With DFT (r2SCAN), we obtain for Cu1 In2 Mg2 in Ibam, orthorhombic a CIE L* of 94, an a* value of 0.00, a CIE 1976 b* coordinate of 1 and a C* (CIELAB color) of 1.
With DFT (r2SCAN), we obtain for Co1 Fe1 Ge4 in I4/mcm, tetragonal a Fe-3d N(EF) per eV per Fe atom of 0.84, a Co-3d N(EF) per eV per Co atom of 0.66, a Ge-4s N(EF) per eV per Ge atom of 0.037 and a Ge-4p N(EF) per eV per Ge atom of 0.13.
Calculations on Pd3Cu4Au in P4/mmm with DFT (r2SCAN) yield a real part of the dielectric function at 633 nm of -9.9 and a dielectric loss factor ε″ at 633 nm wavelength of 17.
With DFT (r2SCAN), we obtain for TiNi9Sb2 in P4/mmm a Bader volume averaged over Ti sites of 8.9 Å^3, a Bader volume averaged over Ni sites of 11.7 Å^3 and a Bader volume averaged over Sb sites of 16.2 Å^3.
With DFT (r2SCAN), we obtain for Al1 Mg2 Sc1 in Pmmm, orthorhombic a Sc-3d N(EF) per eV per Sc atom of 0.91 and an Al-3p N(EF) per eV per Al atom of 0.42.
With hybrid DFT (HSE06), we obtain for Ca3MnFe2O8 in P21 a calculated minimum direct energy gap of 3.07 eV.
With hybrid DFT (HSE06), we obtain for Ni1 Pt1 Sn2 Ti2 in Pm, monoclinic a calculated minimum direct energy gap of 0.80 eV, a calculated E_gap with SO coupling of 0.56 eV and a calculated direct band gap with SOC of 0.74 eV.
Calculations on Cu2 Hg1 S1 Se3 Sn1 in Cm, monoclinic with DFT (r2SCAN) yield a 3d orbital population per Cu atom (occupied states) of 9.8, an occupied Cu 3d band center relative to the Fermi level of -1.98 eV, a 5d orbital population per Hg atom (occupied states) of 10, an occupied Hg 5d band center relative to the Fermi level of -7.31 eV, a 5s orbital population per Sn atom (occupied states) of 1.3 and an occupied Sn 5s band center relative to the Fermi level of -8.65 eV.
With DFT (r2SCAN), we obtain for BaNbS3 in P63/mmc a bulk elastic modulus of 53 GPa.
With DFT (r2SCAN), we obtain for Mg2SbS in R-3m a σ_abs/V for a small spherical nanoparticle in water at λ = 400–700 nm of 30 μm²/μm³ and a σ_abs/V for a small spherical nanoparticle in water at λ = 700–1350 nm of 6.3 μm²/μm³.
Calculations on Cl6 Li2 Te1 in P-31m, trigonal with r2SCAN+rVV10 yield a B/G of 1.69, a longitudinal speed of sound of 3.27 km/s, a shear wave velocity of 1.88 km/s, an average speed of sound of 2.09 km/s, a Debye temp. of 219 K and a theoretical minimum κL of 0.48 W/mK.
With r2SCAN+rVV10, we obtain for In1 O3 Tl3 in P2₁/m, monoclinic a bulk modulus −V(∂P/∂V) of 27.5 GPa.
With DFT (r2SCAN), we obtain for Ti3NiPd3As4 in Pm an average partial charge on titanium by Bader partitioning of 1.47 e, an average partial charge on nickel by Bader partitioning of -0.13 e, an average partial charge on palladium by Bader partitioning of -0.43 e and an average partial charge on arsenic by Bader partitioning of -0.75 e.
Calculations on PbUTaS6 in P-31c with hybrid DFT (HSE06) yield a calculated minimum direct energy gap of 1.00 eV.
Calculations on La2 Mg1 Pt2 Zn3 in Cm, monoclinic with DFT (r2SCAN) yield an unscreened Drude plasma frequency ħω_p of 3.50 eV, a lowest bare plasma energy over all polarisations of 2.56 eV, a lowest plasmon energy ħω_pl of 12.57 eV, a solar absorptivity of the opaque material of 42 %, a luminous transmittance T_lum for a 10 nm thin film of 23 % and an energy width ΔE of the hyperbolic window of 0.00 eV.
With DFT (r2SCAN), we obtain for Ba2 O6 Se1 Yb1 in Fm-3m, cubic a total magnetic moment per atom of 0.00 Bohr magnetons per atom.
Calculations on Fe1 Mg2 O8 Ta2 in C2/c, monoclinic with r2SCAN+U shifted to the HSE06 gap yield an absorption threshold for vertical transitions at α = 1 μm⁻¹ of 3.55 eV, a calculated optical absorption onset relative to Eg of 0.37 eV, an absorption threshold for vertical transitions at α = 10 μm⁻¹ of 4.87 eV, a direct absorption coefficient at 589 nm of 0.00 per μm and an ideal solar cell efficiency η (thickness L = 0.5 μm, direct absorption) of 1.3 %.
With r2SCAN+U+rVV10, we obtain for Br8 Mn1 Na6 in Fm-3m, cubic an E above hull of 3 meV atom⁻¹ and a calculated density of 3.44 g/cc.
Calculations on Ag1 Ge1 Mg1 Pd1 in F-43m, cubic with DFT (r2SCAN) yield a density of states at the Fermi level of 0.26 per eV per atom.
Calculations on Li2Mn2Br7 in C2/m with r2SCAN+U+rVV10 yield an E above hull of 119 meV atom⁻¹ and a calculated density of 3.52 g/cc.
With r2SCAN+rVV10, we obtain for C₂₂H₁₈N₄O₂S₂ in P-1, triclinic an average volume per atom of 10.0 A^3/atom. In the lab, it shows a volume of 10.63 Å³/atom (273 K, diffraction).
With DFT (r2SCAN), we obtain for Ba4 Ga3 Ir1 in Pmm2, orthorhombic a CIE L* of 75, an a* value of -1, a CIE 1976 b* coordinate of 2 and a C* (CIELAB color) of 2.
With DFT (r2SCAN), we obtain for Al1 Ir1 Mg1 Pt1 in F-43m, cubic an interband contribution to ε2 at 0.5 eV of 55, an interband contribution to ε2 at 0.75 eV of 34, an interband contribution to ε2 at 1 eV of 29, an interband contribution to ε2 at 1.25 eV of 26, an interband contribution to ε2 at 1.5 eV of 23 and an interband contribution to ε2 at 2 eV of 17.
With DFT (r2SCAN), we obtain for Au8 Y1 Zn4 in I4/mmm, tetragonal a R(450 nm) of 65 %, a R(550 nm) of 73 %, a R(633 nm) of 79 % and a R(650 nm) of 79 %.
With DFT (r2SCAN), we obtain for Pb3 Sr1 in Pm-3m, cubic a free-carrier plasma frequency of 4.27 eV, a root mean square (RMS) electron velocity on the Fermi surface of 8.86 ×10⁵ m/s and an electrical resistivity times electron MFP of 25.9 ×10⁻¹⁶ Ω m².
With DFT (r2SCAN), we obtain for Al1 Ca16 Mg12 in Cm, monoclinic a dNN(Mg–Mg) of 3.06 Å, a Mg–Al nearest-neighbor distance of 3.15 Å, a Ca–Al nearest-neighbor distance of 3.29 Å, a Ca–Mg nearest-neighbor distance of 3.41 Å and a dNN(Ca–Ca) of 3.47 Å.
Calculations on Ag4 In5 La2 in Immm, orthorhombic with DFT (r2SCAN) yield a bulk elastic modulus of 64 GPa.
Calculations on F8 K3 Na3 Zn1 in R-3m, rhombohedral with DFT (r2SCAN) yield an E above hull of 48 meV atom⁻¹, an E_coh of 3.82 eV/atom and a calculated density of 2.87 g/cc.
Calculations on Al2 Ca5 O14 Si3 in C2/c, monoclinic with DFT (r2SCAN) yield an electron density-of-states effective mass of 0.56 m0, an effective density of states in the conduction band at room temperature of 1e+19 cm^-3, an energy separation to the next conduction band of 0.04 eV, a hole eff. mass of 3.0 m0, a hole DOS effective mass of 6.6 m0 and an effective DOS Nv (T = 300 K) of 4.2e+20 cm^-3.
With DFT (r2SCAN), we obtain for Ba2 O6 Pa1 Sc1 in Fm-3m, cubic a splitting of the top two valence bands of 0.00 eV.
Calculations on Mn7 O48 P12 W1 in P1, triclinic with r2SCAN+U yield a density of states at the Fermi level of 0.23 per eV per atom.
With DFT (r2SCAN), we obtain for Zr2Pt4Al3 in Cmce a Pt–Al nearest-neighbor distance of 2.47 Å and a Zr–Pt nearest-neighbor distance of 2.97 Å.